First-principles data

| Formula | Symmetry | System | experiment | Method | Remark | Result |
|---|---|---|---|---|---|---|
| hexagonal Laves phase LaOs2 | - | - | - | r2SCAN+D4 | - | spin magnetic moment of Os 0.00 μB |
| AlV4S8 | F-43m | - | - | vdW-DF3-opt2 | - | volume per atom 16.9 Å3/atom |
| CsBiGeS4 | P2_1/c, monoclinic | - | volume = 28.72 Å³/atom (153 K, diffraction) | PBE+D3 | - | volume per atom 28.1 Å3/atom |
| rocksalt potassium bromide | Fm-3m, cubic | structure from r2SCAN with the rVV10 vdW correction | band gap = 7.4 eV | LC-ωPBE | - | calculated electronic band gap 10.81 eV |
| rhodium monosilicide | P2_1/c, monoclinic | - | a = 4.588, b = 4.568, c = 5.535 Å (on the paper's own axes) | vdW-DF3-opt2 | - | unit cell dimension a 4.594 Å; b-axis lattice constant 4.582 Å; cell length c 5.591 Å; lattice parameter β 115.32 deg |
| B1 magnesium monosulfide | - | - | highest zone-centre phonon = 240 cm⁻¹ (infrared spectroscopy) | revPBE | without LO-TO splitting | highest phonon wavenumber at q = 0 (without LO–TO splitting) 213 cm-1 |
| half-Heusler GdPdBi | - | - | - | DFT (r2SCAN) | - | spin magnetic moment of Gd 7.07 μB |
| β-brass (CuZn) | Pm-3m | - | shear modulus = 36.9 GPa (298 K, Hill average of single-crystal elastic constants, ultrasonic), Poisson's ratio = 0.356 (298 K, adiabatic, Hill average of single-crystal elastic constants, ultrasonic), C11 = 129.1 GPa (bcc, single crystal, ordered), C12 = 109.7 GPa (298 K, adiabatic); CuZn (bcc): Young's modulus = 98.067 GPa (polycrystal) | revPBE | - | polycrystalline shear modulus G 31.1 GPa; aggregate Young's modulus 85.0 GPa; Poisson's ratio (polycrystalline average) 0.366; elastic modulus C11 112 GPa; elastic modulus C12 102 GPa; elastic modulus C13 102 GPa |
| epsilon-iron monosilicide | P2_13, cubic | - | bulk modulus = 178 GPa (X-ray diffraction in a diamond anvil cell) | DFT (LDA) | - | bulk modulus B_0 251 GPa |
| alpha-cobaltous iodide | - | - | - | DFT (LDA) | - | volume per atom 24.7 Å3/atom |
| 1T-stannic selenide | - | - | formation enthalpy = -124.7 kJ/mol (298 K) | PBE+D3 | - | ΔH_f -0.35 eV/atom |
| δ′-LiAl3 | - | - | - | DFT (r2SCAN) | - | polycrystalline shear modulus G 50.5 GPa; aggregate Young's modulus 122 GPa; Poisson's ratio (polycrystalline average) 0.213; elastic modulus C11 148 GPa; elastic modulus C12 32.5 GPa; elastic modulus C13 32.5 GPa |
| ilmenite-type sodium metabismuthate | - | - | optical gap = 2.6 eV (at an unstated temperature) | hybrid DFT (HSE06) | - | calculated electronic band gap 2.79 eV |
| sodium cobalt oxide Na7Co2O6 | C2/c, monoclinic | - | volume = 14.47 Å³/atom (diffraction) | hybrid DFT (HSE06) | - | volume per atom 14.3 Å3/atom |
| C11b Hf2Cu | - | - | - | DFT (PBEsol) | - | ΔH_f -0.16 eV/atom |
| pyrite-type silicon diarsenide | - | - | volume = 18.21 Å³/atom (diffraction) | HSEsol | - | volume per atom 17.8 Å3/atom |
| pyrite-type ruthenia | - | - | - | HSEsol | - | spin magnetic moment of Ru 1.01 μB |
| Ce3Pd3Bi4 | I-43d | - | - | SCAN | - | volume per atom 24.6 Å3/atom |
| t-tellurium | - | - | volume = 33.77 Å³/atom (diffraction) | revPBE | - | volume per atom 38.3 Å3/atom |
| samarium bismuth tungsten oxide SmBiW2O9 | Pnma, orthorhombic | - | volume = 14.09 Å³/atom (293 K, diffraction) | r2SCAN+D4 | - | volume per atom 14.0 Å3/atom |
| wurtzite ZnS | P63mc | - | ZnS (cubic, F-43m): electronic permittivity = 5.13 | HSEsol | - | electronic dielectric constant 5.21 |
| γ-trigermanium tetranitride | - | - | a = 8.213 Å (powder, X-ray diffraction) | B3LYP | - | unit cell dimension a 8.276 Å |
| ErAu | Pm-3m | - | - | BLYP | - | ΔH_f -0.97 eV/atom |
| demicheleite-(Cl) (BiSCl) | Pnma | - | - | DFT (r2SCAN) | - | energy required to separate the solid into free neutral atoms 2.94 eV/atom |
| Zn3P2S8 | P-4n2, tetragonal | - | volume = 21.31 Å³/atom (diffraction) | BLYP | - | volume per atom 23.8 Å3/atom |
| m-zirconium(IV) oxide | - | - | a = 5.145, b = 5.208 Å (monoclinic (baddeleyite), on the paper's own axes) | vdW-DF3-opt2 | - | unit cell dimension a 5.143 Å; b-axis lattice constant 5.240 Å; cell length c 5.309 Å; lattice parameter β 99.32 deg |
| manganese thiophosphate | C2/m, monoclinic | - | - | r2SCAN+rVV10 | - | ΔH_f -0.67 eV/atom |
| rutile MnF2 | P42/mnm | - | band gap = 9.0 eV (rutile) | r2SCAN0 | - | calculated electronic band gap 6.08 eV |
| A15 Ti3Au | - | - | a = 5.094 Å (A15) | r2SCAN+D4 | - | unit cell dimension a 5.077 Å |
| tantalum(IV) chloride | C2/m, monoclinic | - | volume = 24.57 Å³/atom (diffraction) | DFT (PBE) | - | volume per atom 31.6 Å3/atom |
| CrB-type niobium monoboride | - | - | - | DFT (LDA) | - | ΔH_f -0.83 eV/atom |
| Ca3Cr2Si3O12 | Ia-3d | - | formation enthalpy = -6034.6 kJ/mol (uvarovite, 298 K) | DFT (PBE) | - | ΔH_f -2.75 eV/atom |